Computed values

Pb3CdTe4 (R-3m), -2.4% biaxial strain in the (0001) plane; HSE; volume: 32.1 Å^3/atom
Hf3SnS5Se3 (P3m1); TM; conduction-band effective mass: 0.54 mₑ
HfZrMoSe6 (R3); rev-vdW-DF2; 589 nm reflectivity: 32.21 %; 193 nm refractive index: 1.721; extinction coefficient κ (λ = 193 nm): 1.912
Ta2NbS6 (P-31m); MS0; N(E) within ~0.2 eV of E_F: 0.488 states/eV per atom
Co6Al5Ga3 (Pm), Pm order with 42% unlike pairs; LDA (remark: doubtful: it includes the strain energy of another functional's geometry); energy measured from that of the Pm ordering with an unlike-pair fraction of 75%: 4.505 meV/atom
MgMn7S4Se4 (P3m1), on the lattice of MgZn7S4Se4; HSE; maximum local spin moment: 4.511 Bohr magnetons
TaW3Se8 (Imm2), +0.5% uniaxial strain along [100]; rev-vdW-DF2; N(E) within ~0.4 eV of E_F: 0.306 states/eV per atom; E_strain: 0.231 meV/atom; uniaxial normal stress (compression negative): 0.833 GPa
Mg6Pd8SbAs (P2/m), -0.5% biaxial strain in the (001) plane; GGA-PBEsol; N(E) within ~0.4 eV of E_F: 0.341 states/eV per atom; E_strain: 0.568 meV/atom; direction-averaged in-plane stress σ_ip (positive for tension): -1.134 GPa
CrMn2Fe (Fm-3m); PBEsol+SOC (remark: doubtful); N(E) within ~0.2 eV of E_F: 0.932 states/eV per atom; maximum local spin moment: 2.489 Bohr magnetons; maximum absolute local orbital moment: 0.018 Bohr magnetons
Al2CuAgO4 (P-6m2); HSE; computed minimum direct band gap: 3.460 eV; Voigt–Reuss–Hill shear modulus: 69.39 GPa; Hill Young's modulus E_H: 184.1 GPa; stiffness matrix element C11: 310.3 GPa; stiffness matrix element C12: 83.66 GPa; stiffness matrix element C13: 74.78 GPa
CoPdCu4Zn6 (I4/mmm); PET-OMat-S (machine-learned potential); wavenumber of the lowest-lying optical phonon at the Brillouin zone centre (negative if imaginary): 73.48 cm⁻¹
ScCr2AlO6 (R3); r2SCAN+rVV10; maximum local spin moment: 2.582 Bohr magnetons
Sr2RuAlO6 (Fm-3m), -1% biaxial strain in the (001) plane; LDA (remark: not the ground state); magnetic moment: 0.13 μB per atom
BN (F-43m), -2% biaxial strain in the (111) plane; GGA-PBEsol (remark: without LO-TO splitting); highest phonon wavenumber at q = 0 (without LO–TO splitting): 1115 cm⁻¹ [measured: unstrained BN (zinc blende (cubic), F-43m): highest zone-centre phonon = 1056 cm⁻¹ (Raman scattering)]
CaPbTeO6 (P312); r²SCAN; Debye temperature from elastic constants: 380.9 K
W2AuAl (I4/mmm); LAK; ΔH_f: 0.27 eV per atom